{"compound": "ZrCo2Ge3", "space_group": "I4/mmm", "system": "biaxially strained by -3% in the (001) plane", "method": "PET-OMat-S (machine-learned potential)", "cell volume per atom [Å³/atom]": 15.0}
{"compound": "Co4CuSe8", "space_group": "F-43m", "system": "-1.2% uniaxial strain parallel to [001]", "method": "DFT (PBEsol)", "cell volume per atom [Å³/atom]": 17.9}
{"compound": "CrRu2Rh6", "space_group": "C2/m", "system": "biaxially strained by +2.4% in the (001) plane", "method": "HSEsol", "cell volume per atom [Å³/atom]": 13.3}
{"compound": "Ti5Ru3", "space_group": "P4/mmm", "method": "DFT (PBEsol)", "cell volume per atom [Å³/atom]": 14.6}
{"compound": "Zr3Pt2Si4", "space_group": "C2/m", "system": "biaxially strained by -0.75% in the (010) plane", "method": "DFT (PBEsol)", "cell volume per atom [Å³/atom]": 16.3}
{"compound": "LuS2", "space_group": "C2/m", "method": "r²SCAN+D3(BJ)", "cell volume per atom [Å³/atom]": 21.3}
{"compound": "FeNb2S6", "space_group": "Cm", "system": "-1.6% uniaxial strain parallel to [010]", "method": "r²SCAN+D3(BJ)", "cell volume per atom [Å³/atom]": 18.0}
{"compound": "Ga2BN3", "space_group": "Imm2", "system": "at 5 GPa", "method": "DFT (PBEsol)", "cell volume per atom [Å³/atom]": 9.1}
{"compound": "Co2Cu3", "space_group": "R-3m", "method": "HSEsol", "cell volume per atom [Å³/atom]": 11.4}
{"compound": "brookite TiO2", "space_group": "Pbca", "method": "r2SCAN meta-GGA", "cell volume per atom [Å³/atom]": 10.8, "lab value": "volume = 10.72 Å³/atom (diffraction)"}
{"compound": "LiScRhPt", "space_group": "F-43m", "method": "OFR2", "cell volume per atom [Å³/atom]": 14.7}
{"compound": "ordered Sr2InZn3Sn1.5Ge2.5", "space_group": "Fmm2", "method": "DFT (PBEsol)", "cell volume per atom [Å³/atom]": 22.6}
{"compound": "OF2", "space_group": "Pnma", "system": "under 2 GPa", "method": "r²SCAN+D3(BJ)", "remark": "doubtful", "cell volume per atom [Å³/atom]": 11.6}
{"compound": "NaInCr2O8", "space_group": "C2/m", "method": "HSE06 hybrid DFT", "cell volume per atom [Å³/atom]": 14.7}
{"compound": "C2H8FN4O4P", "space_group": "Cc", "system": "at 3 GPa", "method": "r²SCAN+D3(BJ)-ATM", "cell volume per atom [Å³/atom]": 8.1, "lab value": "C2H8FN4O4P (Cc) at ambient pressure: volume = 9.40 Å³/atom (120 K, diffraction)"}
{"compound": "SrMgSn2Se4", "space_group": "Cmmm", "method": "DFT-LDA", "cell volume per atom [Å³/atom]": 24.9}